Bulk modulus, by material and method

### trigonal CsNO3
| source | value | notes |
|---|---|---|
| r2SCAN+rVV10 | 25 GPa | calculated |
| r²SCAN | 20.7 GPa | calculated |
| lab | 19.2 GPa | - |

### CaTi2O4-type MgCr2O4
| source | value | notes |
|---|---|---|
| PBE0 | 206 GPa | calculated |
| SCAN | 208 GPa | calculated |
| GGA-PBEsol | 201 GPa | calculated |
| GGA-PBE | 183 GPa | calculated |
| r2SCAN+rVV10 | 210 GPa | calculated |
| HSE | 205 GPa | calculated |
| LDA | 220 GPa | calculated |
| optB88-vdW | 192 GPa | calculated |
| lab | 185.4 GPa | with its pressure derivative fixed at 4, by x-ray diffraction under pressure |

### alpha-Zn2V2O7
| source | value | notes |
|---|---|---|
| r2SCAN+D4 | 62 GPa | calculated |
| r²SCAN | 62 GPa | calculated |
| HSE | 69 GPa | calculated |
| r2SCAN+rVV10 | 61 GPa | calculated |
| lab | 58 GPa | powder, synchrotron XRD under pressure |

### infinite-layer CaCuO2
| source | value | notes |
|---|---|---|
| CHGNet 0.3.0 (machine-learned potential) | 103 GPa | calculated |
| GGA-PBE | 118 GPa | calculated |
| r²SCAN | 137 GPa | calculated |
| WC | 135.8 GPa | calculated |
| GGA-PBEsol | 134.5 GPa | calculated |
| MACE-MPA-0 (machine-learned potential) | 126.1 GPa | calculated |
| PET-OMat-S (machine-learned potential) | 124.6 GPa | calculated |
| PET-OMAD-S (machine-learned potential) | 130.2 GPa | calculated |
| lab | 96 GPa | - |

### UB4 (P4/mbm)
| source | value | notes |
|---|---|---|
| r²SCAN | 184 GPa | calculated |
| lab | 194.2 GPa | polycrystal, resonant ultrasound |

### pyrochlore Sm2Ti2O7
| source | value | notes |
|---|---|---|
| r²SCAN | 202 GPa | calculated |
| GGA-PBEsol | 199 GPa | calculated |
| lab | 185.4 GPa | pyrochlore, single crystal, single-crystal high-pressure XRD |

### bcc Cs
| source | value | notes |
|---|---|---|
| PW91 | 1.98 GPa | calculated |
| GGA-PBE | 1.98 GPa | calculated |
| LDA | 2.51 GPa | calculated |
| GGA-PBEsol | 2.07 GPa | calculated |
| revPBE | 1.64 GPa | calculated |
| r²SCAN | 1.82 GPa | calculated |
| r2SCAN, Reuss's bound at 300 K | 1.52 GPa | calculated |
| optB88-vdW | 3 GPa | calculated |
| lab | 2 GPa | 300 K |
| lab | 2.03 GPa | bcc |
| lab | 2.1 GPa | bcc |
| lab | 1.63 GPa | 298 K |

### filled skutterudite YRu4P12
| source | value | notes |
|---|---|---|
| r²SCAN | 175 GPa | calculated |
| SevenNet-l3i5 (machine-learned potential) | 165.4 GPa | calculated |
| lab | 183 GPa | filled skutterudite |

### pyrite-type NiS2 (Pa-3)
| source | value | notes |
|---|---|---|
| optB88-vdW | 96.9 GPa | calculated |
| vdW-DF2 | 69 GPa | calculated |
| GGA-PBE | 95 GPa | calculated |
| r²SCAN | 94 GPa | calculated |
| HSE | 88 GPa | calculated |
| GGA-PBEsol | 121 GPa | calculated |
| BLYP | 73.5 GPa | calculated |
| r2SCAN0 | 91.5 GPa | calculated |
| lab | 109 GPa | vaesite, linear P-V fit to 4 GPa, static compression |

### Mg2GeO4 (Fd-3m)
| source | value | notes |
|---|---|---|
| SevenNet-0 (machine-learned potential) | 158.1 GPa | calculated |
| r2SCAN+U | 177 GPa | calculated |
| HSE | 180 GPa | calculated |
| the RPA on the bulk modulus (on r2SCAN's orbitals) | 178 GPa | calculated |
| GGA-PBEsol | 171.4 GPa | calculated |
| AFQMC on the volume (with the RPA's size correction) | 180 GPa | calculated |
| r²SCAN | 177 GPa | calculated |
| AFQMC on the volume (with the RPA's size correction and r2SCAN's curve) | 180 GPa | calculated |
| lab | 179 GPa | spinel, single crystal, 298 K, adiabatic |

### CsVO3 (Pbcm)
| source | value | notes |
|---|---|---|
| r2SCAN+rVV10 | 30 GPa | calculated |
| r²SCAN | 25 GPa | calculated |
| r2SCAN+U | 25 GPa | calculated |
| lab | 62.9 GPa | single crystal, linear P-V fit, diamond-anvil single-crystal XRD |

### HoB4 (P4/mbm)
| source | value | notes |
|---|---|---|
| r²SCAN | 188 GPa | calculated |
| GGA-PBE | 181 GPa | calculated |
| lab | 195 GPa | powder, high-pressure X-ray diffraction |

### rock-salt SrS (Fm-3m)
| source | value | notes |
|---|---|---|
| MACE-MPA-0+D3(BJ) (machine-learned potential) | 52.93 GPa | calculated |
| GGA-PBE | 48.65 GPa | calculated |
| r2SCAN+D3(BJ) | 54.42 GPa | calculated |
| LDA | 58.63 GPa | calculated |
| HSE | 51.52 GPa | calculated |
| r²SCAN | 52.4 GPa | calculated |
| GGA-PBEsol | 53.3 GPa | calculated |
| PET-OMAD-S (machine-learned potential) | 51.4 GPa | calculated |
| lab | 58 GPa | - |

### CsYbSe2 (P63/mmc)
| source | value | notes |
|---|---|---|
| r2SCAN+rVV10 | 37.6 GPa | calculated |
| lab | 45.8 GPa | powder, 295 K, synchrotron XRD in a diamond anvil cell |

### Ge (P43212)
| source | value | notes |
|---|---|---|
| Tersoff (force field) | 33.26 GPa | calculated |
| GGA-PBE | 51.82 GPa | calculated |
| r²SCAN | 63 GPa | calculated |
| LDA | 65.28 GPa | calculated |
| GFN1-xTB (tight binding) | 58.94 GPa | calculated |
| GGA-PBEsol | 60.21 GPa | calculated |
| PW91 | 51.74 GPa | calculated |
| AM05 | 57.14 GPa | calculated |
| lab | 76 GPa | Ge-III, st12, pressure derivative fixed at 5, compression |

### hcp Mg (P63/mmc)
| source | value | notes |
|---|---|---|
| PBE0 | 38.5 GPa | calculated |
| r²SCAN | 39.8 GPa | calculated |
| HSE | 37.5 GPa | calculated |
| r2SCAN, Reuss's bound at 300 K | 36.9 GPa | calculated |
| GGA-PBEsol | 37.99 GPa | calculated |
| GGA-PBE | 36.3 GPa | calculated |
| HSEsol | 38.3 GPa | calculated |
| LDA | 40 GPa | calculated |
| lab | 35.3 GPa | 300 K |